| crystal | symmetry | system | method | remark | result | measured |
|---|---|---|---|---|---|---|
| CsInBr$_2$ | R$\bar{3}$m, No. 166 | +1.5% (0001) biaxial strain | rev-vdW-DF2 | - | volume per atom 42.5 A^3/atom | - |
| TaWS$_3$Te | P3m1, No. 156 | uniaxial [1$\bar{1}$00] strain of +2% | HSE06+D3(BJ) | - | near-Fermi-level density of states (DOS, window half-width ≈ 0.2 eV) 0.339 states/eV per atom; strain energy 5.066 meV/atom; uniaxial normal stress (compression negative) 4.251 GPa | - |
| HfSe | P-6m2 | - | r2SCAN | - | volume per atom 19.2 A^3/atom | - |
| Au$_3$Zn | P6$_3$/mmc, No. 194 | - | vdW-DF3-opt1 | - | near-Fermi-level density of states (DOS, window half-width ≈ 0.2 eV) 0.293 states/eV per atom | - |
| ordered CdSe$_{0.2}$Te$_{0.8}$ | R3m, No. 160 | -1% (0001) biaxial strain | HSE06 | - | lattice constant a 4.538 Å; unit cell dimension c 56.55 Å; theoretical density 5.688 g/cc; ⟨d$_{NN}$⟩ 2.774 Å; smallest first-neighbour distance of tellurium 2.812 Å; longest Te–neighbour distance in the first coordination sphere 2.842 Å | - |
| BaCaSr4In2O2 | I4/mmm | +2.25% shear strain between [001] and [100] | r²SCAN+D3(BJ) | - | near-Fermi-level density of states (DOS, window half-width ≈ 0.2 eV) 0.734 states/eV per atom; strain energy 1.574 meV/atom; shear stress 0.808 GPa | - |
| CdSnTeO$_6$ | P312, No. 149 | - | r²SCAN+rVV10 | - | volume per atom 12.7 A^3/atom | - |
| Sr$_2$PdGa$_3$ | P$\bar{6}$m2, No. 187 | - | vdW-DF3-opt1 | - | volume per atom 24.3 A^3/atom | - |
| AuCu$_2$AsTe$_4$ | I$\bar{4}$2m, No. 121 | at the lattice parameters of AgCu$_2$AsTe$_4$ | r2SCAN | - | calculated band gap 0.00 eV | - |
| TiGe | P2$_1$3, No. 198 | - | PET-OMAD-S (machine-learned potential) | - | ΔE$_f$ -0.57 eV per atom | - |
| In$_3$AlP$_3$As | Amm2, No. 38 | -1.2% (010) biaxial strain | HSE06 | - | calculated band gap 1.64 eV | - |
| Ta5NbC6 | P-62m | - | PBEsol | - | near-Fermi-level density of states (DOS, window half-width ≈ 0.4 eV) 0.564 states/eV per atom; polycrystalline shear modulus in the Voigt-Reuss-Hill approximation 83.23 GPa; isotropic Young's modulus in the Voigt–Reuss–Hill (VRH) scheme 227.0 GPa; elastic tensor component C$_{11}$ 321.3 GPa; elastic tensor component C$_{12}$ 244.8 GPa; elastic tensor component C$_{13}$ 217.3 GPa | - |
| K2NiF4-type Ba$_2$ZrO$_4$ | - | at 9 GPa | B3LYP | - | calculated band gap 5.03 eV | - |
| LiZnP | P4/nmm, No. 129 | - | PET-OMat-S (machine-learned potential) | - | volume per atom 16.2 A^3/atom | LiZnP (F-43m): volume = 16.08 Å³/atom (diffraction) |
| MgCdSe2 | P4/mmm | - | HSE06 | without LO-TO splitting | maximum zone-center phonon frequency (no LO-TO splitting) 172 cm⁻¹ | - |
| reidite-type HfSiO$_4$ | - | - | r2SCAN | without LO-TO splitting | maximum zone-center phonon frequency (no LO-TO splitting) 900 cm⁻¹ | HfSiO4 (I41/amd): highest zone-centre phonon = 1018 cm⁻¹ (Raman spectroscopy) |
| CdHg2ZnTe4 | I-4 | - | r²SCAN+D3(BJ)-ATM | - | CBM effective mass 0.04 m_0 | - |
| lonsdaleite Ge | - | +4.5% [0001]/[11$\bar{2}$0] shear strain | r2SCAN | - | strain energy 6.421 meV/atom; shear stress 1.985 GPa | - |
| ordered GaTe$_{0.5}$Se$_{0.5}$ | P4mm, No. 99 | - | HSE06 | without LO-TO splitting | maximum zone-center phonon frequency (no LO-TO splitting) 193 cm⁻¹ | - |
| Na$_2$Ag$_2$Al | Immm, No. 71 | - | HSE12s | - | near-Fermi-level density of states (DOS, window half-width ≈ 0.2 eV) 0.356 states/eV per atom | - |
| HgGeF$_6$ | R$\bar{3}$, No. 148 | - | DD-RSH-CAM | - | calculated lowest direct bandgap 8.638 eV | - |
| Sc$_4$Ir$_2$Au | R$\bar{3}$m, No. 166 | - | r2SCAN | - | volume per atom 19.2 A^3/atom | - |
| Mn$_2$Fe$_2$HfZrSi$_4$ | C222, No. 21 | - | AM05 | - | net magnetization 0.75 μB/atom | - |
| BSe | R$\bar{3}$m, No. 166 | -0.8% (0001) biaxial strain | GW (G0W0 from r²SCAN) | doubtful: the cell may not be fully relaxed | calculated band gap 2.94 eV | - |